Computed values

Formula & Space group & Theory & Bulk modulus B [GPa] & observed \\
\hline
alpha-alumina & - & PET-OMat, Reuss's bound at 300 K, on a structure that the potential relaxed and DFT didn't & 221 & bulk modulus 255 GPa \\
chalcopyrite cadmium germanium arsenide & - & PET-OMAD, Reuss's bound at 300 K, on a structure that the potential relaxed and DFT didn't & 57 & bulk modulus 69.7 GPa \\
ceria (CeO2) & Fm-3m & PBE0 & 209 & bulk modulus 230 GPa (cerianite, powder, isothermal, K' assumed 4, diamond anvil cell XRD) \\
kagome metal CsTi3Bi5 & - & revTPSS & 26 & - \\
zinc-blende AlP & F-43m & B3LYP & 84 & bulk modulus 95 GPa \\
beta-K2SO4-type thallium selenate & - & r2SCAN & 24 & - \\
Ti2CS MAX phase & - & SCAN & 192 & bulk modulus 191 GPa (powder, 298 K, high-pressure XRD) \\
rutile manganese(II) fluoride & - & PBEsol, Reuss's bound at 300 K, on the crystal relaxed again in that & 90 & bulk modulus 89 GPa (rutile, ultrasonic) \\